Computed values

At the r2SCAN+rVV10 level, orthorhombic Sb2Se3 in Pnma shows an average volume per atom of 28 Å^3/atom. In experiments on it, the volume is 26.92 Å³/atom (diffraction).
At the r2SCAN+U level, Fe8La4Ca3Ba9O30 in P1 shows an average volume per atom of 15 Å^3/atom.
According to HSE06+D3, Cu2KPS4 in I-42m has a calculated VBM–CBM gap of 2.4 eV.
According to the study of adsorption in HSE06 (starting from r2SCAN's structures), the NbNaN2(101) surface in I-42d has a HSE06 adsorption energy of H of -2.21 eV.
According to DFT-r2SCAN, CoBO3 in R-3c has a bulk modulus K of 243 GPa.
According to DFT-r2SCAN, Pd4Ba3 in Immm has an average volume per atom of 29 Å^3/atom.
At the DFT-r2SCAN level, rock salt CaO in Fm-3m shows a formation energy from the elements of -3.2 eV/atom. In experiments on it, the formation enthalpy is -635.09 kJ/mol.
According to DFT-r2SCAN, the Au2Sc(112) surface in I4/mmm has a vacuum work function of 3.5 eV.
At the DFT-r2SCAN level, the Ru5Si4(001) surface in Pnma shows a vacuum work function of 4.6 eV.
At the DFT-r2SCAN level, Be2PCl in I-42d shows a density ρ of 2.18 g/cm^3 and a cohesive energy of the solid of 3.74 eV/atom.
At the DFT-r2SCAN level, the (001) surface of TaWTcC2N in Amm2 shows a surface energy γ of 2.3 J m⁻².
At the DFT-r2SCAN level, WZr15O9N16 in R3 shows a bulk modulus K of 205 GPa.
According to DFT-r2SCAN, W4As in P4/nmm has a bulk modulus K of 105 GPa.
According to r2SCAN+rVV10, La6GeTe7 in R3 has a bulk modulus K of 55 GPa.
At the r2SCAN+U, at the ground state's structure level, MgGd2B4O10 in P2_1/c shows a predicted Ce³⁺ 5d level position below the host CBM of 0.75 eV.
According to RPBE, the (01-12) surface of MnAg3In2 in P-3m1 has an E_ads(H) from RPBE of 0.26 eV, a *CO adsorption energy ΔE from RPBE of -0.77 eV and a ΔE_H* − ΔE_CO* from RPBE of 1.03 eV.